| formula | symmetry | case | measured | theory | remark | result |
|---|---|---|---|---|---|---|
| orthorhombic Fe2CoPt | Pmm2 | point defect Ag_Pt (next to 3 Co, 8 Fe and 3 Pt), substitution level 1/6 | - | GGA-PBE | - | lattice parameter a 2.799 Å; cell length b 5.731 Å; c-axis length 9.582 Å; ⟨d⟩ from the doped site to its 14 NNs 2.766 Å; volume change per atom 0.476 % |
| monoclinic HfNbSe4 | P2/m | 2D sheet, 2 ML | - | GGA-PBE | - | calculated bandgap energy 0.00 eV |
| rock-salt LaAs | Fm-3m | - | - | GGA-PBE | - | N(E) within ~0.4 eV of EF 0.161 states/eV per atom |
| hexagonal KMo3S3 | P63/m | - | - | LDA | - | V/N 19.5 A^3/atom |
| YScFe4 | F-43m | neutral Y vacancy, 24-atom cell, from the pure elements | - | GGA-PBE | doubtful: it includes the strain energy of another functional's geometry | ΔEf 2.49 eV |
| stishovite (SiO2) | P42/mnm | (110) slab, 11.9 Å thick layer | SiO2 (amorphous): electron affinity = 0.9 eV (300 K, approximate) | LDA | - | EA 4.29 eV |
| monoclinic MgCdS2 | Cm | - | - | GGA-PBEsol | - | V/N 23.6 A^3/atom |
| monoclinic ZrTiN2O | Cc | (010) slab, 8.1 Å thick layer | - | GGA-PBEsol | - | ionization potential 5.88 eV |
| hexagonal AlB2 | P6/mmm | point defect Pb_Al, substitution level 1/18 | - | GGA-PBEsol | - | substitution energy E_sub 4.99 eV |
| orthorhombic TaNbO5 | Pmn21 | (100) slab, 3.8 Å thick layer | - | GGA-PBEsol | - | ionization potential 6.48 eV |
| cubic Al3GaN4 | P-43m | - | Al0.75Ga0.25N (alloy, wurtzite, P63mc): band gap = 5.25 eV (film, 300 K, deep-UV photoluminescence) | HSE06@PBE | - | calculated bandgap energy 4.68 eV |
| rhombohedral TiNbCN | R3m | (11-20) slab, 6.1 Å thick layer | - | r²SCAN | - | work function Φ 3.68 eV |
| Ba2ZnMoO6 | Fm-3m | (110) surface, 5.8 Å film | - | GGA-PBE | - | ionization potential 5.27 eV |
| sulvanite Cu3TaS4 | - | point defect Se_S, substitution level 1/16 | - | PET-OMat-S (machine-learned potential) | - | substitution energy E_sub 0.22 eV |
| SrInAl2Sb | P3m1 | - | - | LDA | - | N(E) within ~0.2 eV of EF 0.320 states/eV per atom |
| trigonal In2AsSb | P3m1 | (11-20) slab, 8.9 Å thick layer | InAs0.50Sb0.50 (alloy, zinc blende, F-43m): band gap = 0.11 eV (film, 5 K, magneto-infrared transmission) | r²SCAN | - | calculated bandgap energy 1.23 eV |
| orthorhombic MoPt2 | Immm | (001) slab, 12.5 Å thick layer | - | SevenNet-l3i5 (machine-learned potential) | - | specific surface energy 2.04 J/m^2 |
| ilmenite-type LiAsO3 | R-3 | - | - | LDA | - | calculated bandgap energy 3.39 eV |
| monoclinic MgCd2ZnS4 | Cm | - | - | GGA-PBEsol | - | V/N 22.8 A^3/atom |
| E-phase TiNiSi | - | (001) slab, 7.0 Å thick layer | - | r²SCAN | - | specific surface energy 2.79 J/m^2 |
| rhombohedral TaNbCN | R-3m | (11-20) slab, 4.7 Å thick layer | - | GGA-PBEsol | - | work function Φ 4.19 eV |
| WMoN2 | Pmm2 | O substituting for N (next to 2 Mo and 4 W), 1 in 16 | - | GGA-PBE | doubtful: it includes the strain energy of another functional's geometry | substitution energy E_sub -0.11 eV |
| rhombohedral MgZnO2 | R3m | (11-20) slab, 4.8 Å thick layer | - | GGA-PBEsol | - | EA 3.49 eV |
| InGa2Al2As5 | Imm2 | Fe substituting for Ga (site 2 of 2), 1 in 6 | - | GGA-PBE | doubtful: the moment doesn't fit the electron count, so bands are partly filled on this k-mesh | net magnetic moment of the simulation cell (spin only) 4.791 μB; highest spin moment of any atom 3.307 μB |
| orthorhombic CsI3 | Pnma | (001) slab, 10.5 Å thick layer | bulk CsI3 (Pnma): band gap = 1.79 eV (single crystal) | HSE06@PBE | - | calculated direct band gap 2.783 eV |
| BeCo2Si | Fm-3m | (110) surface, 7.5 Å film | - | MACE-MPA-0 (machine-learned potential) | - | specific surface energy 2.15 J/m^2 |
| 3R-TaS2 | - | 2D sheet, 3 ML | TaS2 (P63/mmc): work function = 5.6 eV | PBE+D3(BJ) | - | work function Φ 5.97 eV |
| orthorhombic SnGeO4 | Cmmm | (010) slab, 6.6 Å thick layer | - | BLYP | - | EA 6.13 eV |
| Ag2CuSn | Pmm2 | - | - | GGA-PBE | - | N(E) within ~0.4 eV of EF 0.275 states/eV per atom |
| trigonal CaMg2As2 | P-3m1 | - | - | GGA-PBE | - | calculated largest spacing between adjacent energy levels near the Fermi level 1.260 eV; calculated HOMO-LUMO energy gap ΔEHL 1.260 eV |
| BP | - | film, in (110) orientation,, ~11 Å thick, outermost P replaced by N | - | vdW-DF-C09 | - | EA 4.72 eV |
| GaSe | - | point defect As_Se in a sheet, substitution level 1/18 | - | GGA-PBEsol | - | net magnetic moment of the simulation cell (spin only) 1 μB; highest spin moment of any atom 0.160 μB |